Simulation summary

* Mo2 N5 Ti3 (space group #139): MACE-MPA-0 (machine-learned potential) K0 295 GPa
* spinel MgIn2O4 (space group #227): B3LYP theoretical direct band gap 3.912 eV
* CaCdGeP2 (space group P63mc): r²SCAN C33 91.17 GPa, C44 24.79 GPa, Voigt-Reuss-Hill Poisson ratio ν_VRH 0.275, longitudinal wave speed cL in a polycrystal 4.824 km s⁻¹, transverse elastic wave velocity in the polycrystal 2.689 km s⁻¹, θD from elastic constants 312.0 K
* Ag1 Cl2 Na1 (space group #166): GGA-PBE (remark: doubtful) mh* (harmonic average over directions) 1.843 m0
* Ge2 Ir1 Ni1 Pd2 (space group #115), uniaxial [100] strain of +2.4%: GGA-PBEsol volume per atom 14 Å³/atom
* kyawthuite (BiSbO4) (space group C2/c): GGA-PBEsol a-axis length 11.99 Å, b-axis lattice constant 4.948 Å, c lattice constant 5.495 Å, ρ 8.364 g/cm^3, average nearest-neighbour interatomic distance 2.022 Å, conventional unit-cell parameter β 106.0 °; vs experiment: b = 4.878 Å (single crystal, single-crystal XRD, on the paper's own axes)
* Pb1 Ru4 Si3 (space group #146): PET-OMAD-S (machine-learned potential) (remark: without LO-TO splitting) highest-frequency Γ mode without LO–TO splitting 402 cm-1
* Co1 Cu1 Zr4 (space group #97): GGA-PBE volume per atom 19 Å³/atom